{"compound": "Mo-Ir compound MoIr7", "space_group": "P-6m2, No. 187", "method": "GGA-PBEsol", "formation energy [eV atom⁻¹]": -0.1}
{"compound": "cadmium tin zinc telluride Cd2SnZn2Te5", "space_group": "Cm, No. 8", "system": "Cm configuration, 53% heteroatomic pairs", "method": "r2SCAN meta-GGA", "formation energy [eV atom⁻¹]": -0.4}
{"compound": "YTaO4", "space_group": "Cmc21", "method": "r2SCAN+rVV10", "remark": "doubtful: it includes the strain energy of another functional's geometry", "formation energy [eV atom⁻¹]": -3.6, "measured": "YTaO4 (M' monoclinic, P2/c): formation enthalpy = -2067 kJ/mol (powder, 298 K, oxide melt solution calorimetry with literature oxide enthalpies)"}
{"compound": "C18H10Cl2O2Se2", "space_group": "P-1", "system": "at 4 GPa", "method": "r2SCAN+D3(BJ)", "volume per atom [Å^3/atom]": 10}
{"compound": "molybdenum phosphide MoP", "space_group": "P63/mmc, No. 194", "system": "biaxially strained by +2% in the (0001) plane", "method": "r2SCAN meta-GGA", "lattice parameter a [angstrom]": 3.295, "unit-cell edge length c [angstrom]": 6.320, "mass per unit volume [g/cm3]": 7.095, "mean nearest-neighbour (NN) spacing [angstrom]": 2.473, "distance from molybdenum to the closest atom in its first coordination shell [angstrom]": 2.473, "maximum first-shell bond length around molybdenum [angstrom]": 2.473, "measured": "unstrained MoP (P-6m2): density = 7.34 g/cm³"}
{"compound": "NaSn2As2", "space_group": "R-3m", "system": "-0.75% uniaxial strain along [1-100]", "method": "PET-MAD-S 1.6 (machine-learned potential)", "volume per atom [Å^3/atom]": 26, "measured": "unstrained NaSn2As2 (R-3m): volume = 25.55 Å³/atom (diffraction)"}
{"compound": "Fr3HI2", "space_group": "P-3m1, No. 164", "method": "r2SCAN meta-GGA", "volume per atom [Å^3/atom]": 53}
{"compound": "Hf3RhFe2Al3", "space_group": "P-62m", "method": "HSE06 hybrid DFT", "formation energy [eV atom⁻¹]": -0.3}